Crystal, Space group, System, Theory, Remark, Result, expt.
YPdAuAg, I-4m2, "neutral Y vacancy, 32-atom cell", DFT (PBEsol), -, average DOS within approximately ±0.4 eV of the Fermi level 0.380 states/eV per atom, -
tetragonal intermetallic Ti₁₂Cu₃Ni, "I4/mmm, tetragonal", -, PBEsol+DMFT, -, largest persistent d-electron local moment in the paramagnet 0.184 Bohr magnetons; largest unscreened (instantaneous) d-shell local moment 1.683 Bohr magnetons; quasiparticle mass renormalisation 1.209, -
tetragonal calcium lanthanum palladium arsenide CaLaPd₅As₂, "P4/mmm, tetragonal", "neutral Pdᵢ defect, 36-atom supercell", rev-vdW-DF2, -, average DOS within approximately ±0.4 eV of the Fermi level 0.383 states/eV per atom, -
Ca2Zn3Ga4Al, P-4m2, "neutral Ca interstitial, 30-atom cell", DFT (r2SCAN), -, maximum change in position of a host atom 1.227 Å, -
LaVO4, P4/nbm, "(100) surface, 8.6 Å film", MS-B86bl, -, calculated energy gap 3.26 eV, "bulk LaVO4 (monoclinic monazite, P21/c): band gap 3.4 eV (powder, 300 K, diffuse reflectance)"
tetragonal intermetallic V₂Ir₃Al(110) surface, "P4/mmm, tetragonal", 7.9 Å thick film, SevenNet-0 (machine-learned potential), -, E_surf 1.57 J m⁻², -
HfTeSe4, C2/m, -, HSE06+D3, doubtful, CBM effective mass 0.16 m₀, -
hexagonal intermetallic Hf₆CoIn₂, "P6̄2m, hexagonal", -, DFT (r2SCAN), -, density 12.16 g/cm³; average nearest-neighbor distance ⟨dNN⟩ 2.795 Å; cell parameter a 7.999 Å; c 3.351 Å; mean bond length at the Hf site for 2-fold coordination 2.770 Å, -
LaYNiCu, Amm2, -, DFT (r2SCAN), -, V/N 22.3 Å3/atom, -
orthorhombic niobium nickel silicide NbNiSi(001) surface, "Pnma, orthorhombic", 3.5 Å thick film, DFT (r2SCAN), -, calculated energy gap 0.00 eV, -
orthorhombic intermetallic SrCaAuAl(010) surface, "Amm2, orthorhombic", 4.4 Å thick film, DFT (PBEsol), doubtful, average DOS within approximately ±0.2 eV of the Fermi level 0.727 states/eV per atom, -
tetragonal intermetallic MnRh₂In, "P4/mmm, tetragonal", "Cd_In defect, -1% biaxial strain in the (001) plane, 1/8 doping", DFT (r2SCAN), -, average DOS within approximately ±0.4 eV of the Fermi level 0.616 states/eV per atom; DOS spin polarization near EF 55.32 %; net spin magnetic moment per cell 36.55 Bohr magnetons; largest on-site spin moment 3.983 Bohr magnetons, -
orthorhombic intermetallic Ca₆Au₅Cu, "Cmmm, orthorhombic", -, DFT (r2SCAN), -, average DOS within approximately ±0.4 eV of the Fermi level 0.621 states/eV per atom, -
tetragonal RhIrLa₂P₂O₂, "P4̄m2, tetragonal", "neutral V_O defect (site 2 of 2), 32 atoms per supercell, pure elements as reference", SevenNet-0 (machine-learned potential), -, E_f 4.50 eV, -
Y2Pt, Pnma, "Al substituting for Pt, 1 in 8", DFT-LDA, -, average DOS within approximately ±0.4 eV of the Fermi level 0.956 states/eV per atom, -
hexagonal magnesium hafnium indium nitride MgHf₄InN₂(112̄0) surface, "P6̄m2, hexagonal", 8.0 Å thick film, DFT (PBEsol), -, vacuum work function 3.43 eV, -
trigonal intermetallic Ca₃Mg₄Y₂(112̄0) surface, "P3̄m1, trigonal", 11.0 Å thick film, DFT (r2SCAN), -, E_surf 0.76 J m⁻², -
tetragonal palladium copper antimonide Pd₅Cu₂Sb(100) surface, "I4/mmm, tetragonal", 8.1 Å thick film, hybrid DFT (HSE06), -, average DOS within approximately ±0.2 eV of the Fermi level 0.313 states/eV per atom, -
Heusler TiPd2Al, Fm-3m, "(110) surface, 6.6 Å film", DFT (r2SCAN), -, E_surf 1.56 J m⁻², -
monoclinic intermetallic Hf₂Zr₂Zn₂In₅, "Pm, monoclinic", -, DFT (r2SCAN), -, mean bond length at the Zr site for 12-fold coordination 3.077 Å; mean bond length at the Hf site for 12-fold coordination 3.068 Å, -
triclinic Al₂In₅SiSb₆, "P1, triclinic", middle pair, DFT (r2SCAN), -, cell parameter a 7.813 Å; b-axis length 7.787 Å; c 16.15 Å; shortest Si–Si distance 6.344 Å, -
tetragonal calcium platinum palladium phosphide Ca₂Pt₂Pd₂P₃(100) surface, "I4̄m2, tetragonal", 4.1 Å thick film, hybrid DFT (HSE06), -, calculated energy gap 0.00 eV, -
rhombohedral Si₃C, "R3, rhombohedral", "B_C defect (site 3 of 3), 1 out of 12", DFT (r2SCAN), doubtful, net spin magnetic moment per cell 0.500 Bohr magnetons; largest on-site spin moment 0.033 Bohr magnetons, -
AuZn2Ga, P4/mmm, "(110) surface, 4.9 Å film", HSE12, -, average DOS within approximately ±0.2 eV of the Fermi level 0.236 states/eV per atom, -